At the r2SCAN+rVV10 level, ordered SrTe0.5S0.5 (space group #123) shows an atomic volume of 32.4 Å³ per atom.
At the r2SCAN+rVV10 level, Sr2SnTeSe5 (space group Cmc21) shows an atomic volume of 29.0 Å³ per atom.
At the DFT-r2SCAN level, ScNbNi14 (space group #123) shows an atomic volume of 11.4 Å³ per atom.
According to DFT-r2SCAN, ErNiGa4 (space group #63) has an atomic volume of 16.5 Å³ per atom.
According to DFT-r2SCAN, LiSr2PtN2 (space group #47) has an atomic volume of 18.6 Å³ per atom.
According to DFT-r2SCAN, AgRhO2 (space group #194) has an atomic volume of 12.8 Å³ per atom.
At the r2SCAN+rVV10 level, Ba2ZnSnN (space group P21/m) shows an atomic volume of 28.8 Å³ per atom.
According to DFT-r2SCAN, LaPt4Zn2Al (space group #166) has an atomic volume of 17.5 Å³ per atom.
According to DFT-r2SCAN, Cu4Au4Zn3 (space group Immm) has an atomic volume of 14.3 Å³ per atom.
According to DFT-r2SCAN, MnRuRh6 (space group #123) has an atomic volume of 13.7 Å³ per atom.
According to DFT-r2SCAN, TbPd2Ge (space group #62) has an atomic volume of 18.2 Å³ per atom.
According to DFT-r2SCAN, Y2Ir4GaGe3 (space group #115) has an atomic volume of 17.7 Å³ per atom.
At the DFT-r2SCAN level, Cr2MnCo (space group #99) shows an atomic volume of 12.4 Å³ per atom.
According to DFT-r2SCAN, LaMg10Zn2 (space group #69) has an atomic volume of 22.2 Å³ per atom.
At the r2SCAN+rVV10 level, C7H9BO3 (space group #14) shows an atomic volume of 8.4 Å³ per atom.
At the DFT-r2SCAN level, BaCu3 (space group R-3m) shows an atomic volume of 21.4 Å³ per atom.
According to DFT-r2SCAN, Y8Cu (space group P-62m) has an atomic volume of 30.5 Å³ per atom.
According to DFT-r2SCAN, Zr3Pd2PtAl3 (space group #189) has an atomic volume of 17.8 Å³ per atom.
At the DFT-r2SCAN level, SrHfPt2 (space group #123) shows an atomic volume of 21.4 Å³ per atom.
According to DFT-r2SCAN, Ca2PaP3 (space group C2/m) has an atomic volume of 24.2 Å³ per atom.
According to r2SCAN+U, Ca3Ge3V2O12 (space group #2) has an atomic volume of 11.7 Å³ per atom.
Measurements on Ba3NdRu2O9 (P63/mmc) find a volume of 14.96 Å³/atom (diffraction). At the DFT-r2SCAN level, Ba3NdRu2O9 (space group P63/m) shows an atomic volume of 15.2 Å³ per atom.
According to DFT-r2SCAN, Zn3Ga2Al (space group #194) has an atomic volume of 15.8 Å³ per atom.
According to DFT-r2SCAN, LaYGaSn (space group Amm2) has an atomic volume of 28.1 Å³ per atom.
At the r2SCAN+rVV10 level, Cs2IrCl5F (space group #107) shows an atomic volume of 28.0 Å³ per atom.
At the r2SCAN+rVV10 level, Sr2Cu2Al (space group R-3m) shows an atomic volume of 28.7 Å³ per atom.
According to r2SCAN+rVV10, BaAs (space group P-6m2) has an atomic volume of 35.8 Å³ per atom.
At the r2SCAN+rVV10 level, Nb2SiTe4 (space group P21/c) shows an atomic volume of 25.8 Å³ per atom.
At the DFT-r2SCAN level, Pd4Ag3Te (space group I4/mmm) shows an atomic volume of 16.8 Å³ per atom.
At the DFT-r2SCAN level, Ag2AuSn2 (space group #2) shows an atomic volume of 22.1 Å³ per atom.
At the DFT-r2SCAN level, Na2N2F (space group #166) shows an atomic volume of 12.8 Å³ per atom.
In the lab, C6H5NO7PbS (P-1) shows a volume of 11.38 Å³/atom (295 K, diffraction). According to r2SCAN+rVV10, C6H5NO7PbS (space group #2) has an atomic volume of 10.8 Å³ per atom.